Zn3SnS4 [I-42m]
functional: r²SCAN
electron effective mass: 0.47 mₑ

Ca2CuO3 [Immm], -2% (100) biaxial strain
functional: r²SCAN
longest Ca–neighbour distance in the first coordination sphere: 2.480 Å
(100) out-of-plane strain: 1.025 %

ringwoodite (Mg2SiO4), +3% (110) biaxial strain
functional: SevenNet-l3i5 (machine-learned potential)
strain energy E_s: 18.57 meV/atom
mean in-plane stress σ_∥ (positive = tensile): 9.934 GPa

Ga3Te2 [C2/m]
functional: r²SCAN
lattice parameter a: 7.111 Å
b: 4.094 Å
c: 8.862 Å
average nearest-neighbour interatomic distance: 2.892 Å
mean bond length at the Ga site for 6-fold coordination: 2.914 Å

MgHf2 [C2/m]
functional: LDA
density of states within about 0.4 eV of the Fermi energy: 0.690 states/eV per atom

CaCuF6 [R-3], -1.6% biaxial strain in the (0001) plane
functional: HSE06
net magnetic moment μ: 0.1 μB/atom

YBiV2O8 [I-4m2]
functional: PBEsol
remark: without LO-TO splitting
ω_max(Γ): 878 cm⁻¹

beta-W-type Nb3In, under 12 GPa
functional: HSE06
cell volume per atom: 17 Å³ per atom
experiment: Nb3In (Pm-3n) at ambient pressure: volume 18.64 Å³/atom (diffraction)